Simulation summary

monoclinic PdPt₅Te₁₂ (C2/m), selenium at the tellurium position (SeTe) (site 1 of 4), 1 of 24 replaced / vdW-DF3-opt2 / D(E) averaged from about 0.4 eV below to about 0.4 eV above E_F: 0.390 states/eV per atom
hexagonal VTi₃C₂ (P6₃/mmc), neutral nitrogen at an interstitial site (Nᵢ), supercell of 48 atoms / LDA (remark: doubtful: the cells may differ in a second way, such as a distortion that only some of them made, so their differences needn't come from the stated change) / D(E) averaged from about 0.4 eV below to about 0.4 eV above E_F: 0.688 states/eV per atom
tetragonal AlPt₂CaGe (P4/nmm), lead at the aluminum position (PbAl), 25% Pb-doped / r²SCAN / D(E) averaged from about 0.4 eV below to about 0.4 eV above E_F: 0.501 states/eV per atom
tetragonal Ga₉TiSc₂ (P4/mmm), neutral missing gallium atom (VGa) (site 2 of 4), supercell of 24 atoms / HISS / D(E) averaged from about 0.4 eV below to about 0.4 eV above E_F: 0.278 states/eV per atom
tetragonal In₂Ti₅Sb (I4/mmm), neutral antimony on the titanium site (SbTi) (next to 4 In, 2 Sb and 6 Ti), supercell of 32 atoms / GAM / D(E) averaged from about 0.4 eV below to about 0.4 eV above E_F: 0.880 states/eV per atom
rhombohedral Sn₄Ni₃ (R3̄m), neutral nickel on the tin site (NiSn) (6-fold site), supercell of 28 atoms / rev-vdW-DF2 / D(E) averaged from about 0.4 eV below to about 0.4 eV above E_F: 0.528 states/eV per atom
orthorhombic WVNb (Imma) / r²SCAN+SOC / D(E) averaged from about 0.4 eV below to about 0.4 eV above E_F: 0.523 states/eV per atom
SrFe2P4 (I4/mmm), neutral Sr vacancy, 28-atom cell / LDA / D(E) averaged from about 0.4 eV below to about 0.4 eV above E_F: 0.574 states/eV per atom
orthorhombic SnPtTe (Pca2₁) / optB88-vdW / D(E) averaged from about 0.4 eV below to about 0.4 eV above E_F: 0.175 states/eV per atom
orthorhombic PdMg₂Sr (Cmcm), neutral missing magnesium atom (VMg), supercell of 32 atoms / r²SCAN / D(E) averaged from about 0.4 eV below to about 0.4 eV above E_F: 0.520 states/eV per atom
tetragonal manganese aluminum (P4/mmm), platinum at the aluminum position (PtAl), 1 of 16 replaced / GGA-PBEsol / D(E) averaged from about 0.4 eV below to about 0.4 eV above E_F: 0.617 states/eV per atom / spin polarization P close to the Fermi level: -34.56 % / net magnetic moment of the simulation cell (spin only): 37.51 Bohr magnetons / maximum spin magnetic moment on a single atom: 2.407 Bohr magnetons
D024 Pt₃Ti (P6₃/mmc) / GAM / D(E) averaged from about 0.4 eV below to about 0.4 eV above E_F: 0.532 states/eV per atom
monoclinic Nb₂Ta₄W (Cm) / GGA-PBEsol / D(E) averaged from about 0.4 eV below to about 0.4 eV above E_F: 1.169 states/eV per atom / enthalpy of mixing ΔH_mix from the C2/m end members WNb₆ and WTa₆: -1.445 meV atom⁻¹
orthorhombic Ga₂Co₃Fe₃ (Pmmm) / LDA / D(E) averaged from about 0.4 eV below to about 0.4 eV above E_F: 0.903 states/eV per atom / spin polarization P close to the Fermi level: -23.19 % / maximum spin magnetic moment on a single atom: 2.608 Bohr magnetons
orthorhombic Al₄PtRu₃ (Pmmm), cadmium at the aluminum position (CdAl) (next to 6 Al and 8 Ru), 1 of 16 replaced / GGA-PBEsol / D(E) averaged from about 0.4 eV below to about 0.4 eV above E_F: 0.580 states/eV per atom
hexagonal GaAgSc (P6̄m2), neutral missing scandium atom (VSc), supercell of 36 atoms / r²SCAN+SOC / D(E) averaged from about 0.4 eV below to about 0.4 eV above E_F: 0.527 states/eV per atom
trigonal CrMo₅W₂N₈ (P3m1) / WC / D(E) averaged from about 0.4 eV below to about 0.4 eV above E_F: 0.471 states/eV per atom
tetragonal Ni₄ZrP₂ (P4₂/mnm), niobium at the zirconium position (NbZr), 1 of 4 replaced / r²SCAN+SOC (remark: doubtful: the average over energy may be far from the value at the Fermi level itself, and can even change the other way) / D(E) averaged from about 0.4 eV below to about 0.4 eV above E_F: 0.681 states/eV per atom
monoclinic In₇As₅Sb₂ (C2/m) / r²SCAN-L / D(E) averaged from about 0.4 eV below to about 0.4 eV above E_F: 0.512 states/eV per atom
spinel V₂MgO₄ / GGA-PBEsol (remark: not the ground state) / D(E) averaged from about 0.4 eV below to about 0.4 eV above E_F: 0.649 states/eV per atom / spin polarization P close to the Fermi level: 72.25 % / maximum spin magnetic moment on a single atom: 1.495 Bohr magnetons [expt.: ordered moment = 0.47 μB (for V, the component along c, at a low temperature, by neutron diffraction, on a single crystal)]
tetragonal ordered GaP₀.₅As₀.₅ (P4/mmm) / WC / D(E) averaged from about 0.4 eV below to about 0.4 eV above E_F: 0.484 states/eV per atom
rhombohedral ZnSr₃N (R3̄m), magnesium at the zinc position (MgZn), 1 of 7 replaced / r²SCAN / D(E) averaged from about 0.4 eV below to about 0.4 eV above E_F: 0.711 states/eV per atom
tetragonal W₂Ni₅Fe (I4/mmm) / WC / D(E) averaged from about 0.4 eV below to about 0.4 eV above E_F: 1.145 states/eV per atom
monoclinic Sn₇Cu₂Sr₃ (P2/m) / GGA-PBEsol / D(E) averaged from about 0.4 eV below to about 0.4 eV above E_F: 0.411 states/eV per atom